Computed values

Q: What does hybrid DFT (HSE06) give for monoclinic BaAs3 [C2/m]?
A: The theoretical Eg^dir is 0.85 eV, the theoretical E_gap with SO coupling is 0.81 eV, the density is 5.36 g cm⁻³ and the ΔE vs. competing phases is -16 meV atom⁻¹.

Q: What does hybrid DFT (HSE06) give for triclinic SrRuF6 [P-1]?
A: The theoretical Eg^dir is 2.61 eV.

Task: estimate the hybrid DFT (HSE06) result for Mg5Te4S [I-4].
Answer: theoretical Eg^dir 3.30 eV and theoretical E_gap with SO coupling 3.05 eV

Task: estimate the hybrid DFT (HSE06) result for cubic Pb3SnTe4 [Pm-3m].
Answer: theoretical Eg^dir 0.36 eV

Q: What does hybrid DFT (HSE06) give for orthorhombic Ba2ThO4 [Pbam]?
A: The theoretical Eg^dir is 4.70 eV, the theoretical E_gap with SO coupling is 4.30 eV, the density is 7.05 g cm⁻³ and the ΔE vs. competing phases is -22 meV atom⁻¹.

Q: What does hybrid DFT (HSE06) give for monoclinic InGaO3 [C2/m]?
A: The theoretical Eg^dir is 3.49 eV.
Experiment gives it a band gap of 3.3 eV (β-Ga2O3 type, approximate).

Task: estimate the hybrid DFT (HSE06) result for monoclinic PbBiO(AsO4) [C2/m].
Answer: theoretical Eg^dir 3.79 eV

Q: What does hybrid DFT (HSE06) give for monoclinic Cu2HgGeSe2S2 [C2]?
A: The theoretical Eg^dir is 0.79 eV.

Q: What does hybrid DFT (HSE06) give for BaRh2Si9 [C2/c]?
A: The theoretical Eg^dir is 0.55 eV and the theoretical E_gap with SO coupling is 0.35 eV.

Q: What does hybrid DFT (HSE06) give for rhombohedral CoAl3O6 [R3]?
A: The theoretical Eg^dir is 4.88 eV, the density is 4.63 g cm⁻³ and the ΔE vs. competing phases is 31 meV atom⁻¹.

Task: estimate the hybrid DFT (HSE06) result for rhombohedral InGeSe [R-3m].
Answer: theoretical Eg^dir 0.75 eV

Q: What does hybrid DFT (HSE06) give for Ca4Te3S [P4/mmm]?
A: The theoretical Eg^dir is 2.29 eV and the theoretical E_gap with SO coupling is 1.99 eV.

Q: What does hybrid DFT (HSE06) give for MgMoN2 [P63/mmc]?
A: The theoretical Eg^dir is 2.44 eV, the theoretical E_gap with SO coupling is 1.21 eV, the density is 6.48 g cm⁻³ and the ΔE vs. competing phases is -234 meV atom⁻¹.

Q: What does hybrid DFT (HSE06) give for Bi3ScO6 [R-3]?
A: The theoretical Eg^dir is 3.62 eV.

Q: What does hybrid DFT (HSE06) give for monoclinic AgAsSe3F6 [C2/m]?
A: The theoretical Eg^dir is 2.77 eV and the theoretical E_gap with SO coupling is 2.72 eV.

Q: What does hybrid DFT (HSE06) give for alpha-GeSe [Pnma]?
A: The theoretical Eg^dir is 1.38 eV and the theoretical E_gap with SO coupling is 1.08 eV.
In the lab, GeSe (Pnma) shows a smallest direct gap of 1.15 eV (single crystal, room-temperature absorption) and a band gap of 1.13 eV (single crystal, room-temperature absorption).